Calculated properties

zirconium pentatelluride in Cmcm, nanosheet, 2L
functional: PBE+D3(BJ)
remark: doubtful
cleaving energy: 0.37 J/m2

C15 HfW2 in Fd-3m
functional: LDA (VWN)
density of electronic states g(E) within roughly 0.4 eV on either side of the Fermi level: 0.464 states/eV per atom

Cu3Sn(0001) surface in P6_3/mmc, 6.5-Å-thick slab
functional: PET-OMat-S (machine-learned potential)
E_surf: 0.97 J/m2

CaZrS3 in Pnma, (010) surface, 5.5 Å film
functional: r2SCAN+D3(BJ)
remark: doubtful: it includes the strain energy of another functional's geometry
E_surf: 1.14 J/m2

HfTiC2(110) surface in P4/mmm, 8.9-Å-thick slab
functional: PBEsol
theoretical energy gap: 0.00 eV

cuprite dicopper oxide(111) surface, 4.9-Å-thick slab
functional: LDA
VBM depth below vacuum: 5.64 eV
experiment: ionisation energy 5.62 eV (cuprite, simple cubic, (111) face, 300 K, photoemission with 6 eV laser light)

Pd3In(111) surface in Pm-3m, 6.8-Å-thick slab
functional: LDA
work function φ: 5.07 eV

B33 ZrNi in Cmcm
functional: SevenNet-0 (machine-learned potential)
formation enthalpy: -0.43 eV/atom
experiment: formation enthalpy -0.503 eV/atom (powder, calorimetry)

rh-indium sesquioxide
functional: LAK
theoretical energy gap: 1.87 eV
experiment: optical gap 3.7 eV (corundum (α))

manganese monoxide in R-3m, neutral oxygen self-interstitial (O_{i}), biaxially strained by +4.5% in the (0001) plane, cell of 32 atoms
functional: optB86b-vdW+U
total spin magnetic moment of the cell: 0.001 μ_B
largest atomic spin magnetic moment: 4.569 μ_B

BaPtSi(001) surface in P2_13, 13.3-Å-thick slab
functional: PBEsol
density of electronic states g(E) within roughly 0.2 eV on either side of the Fermi level: 0.449 states/eV per atom

rock-salt zinc(II) oxide(001) surface in Fm-3m, 8.7-Å-thick slab
functional: PBE
E_surf: 0.59 J/m2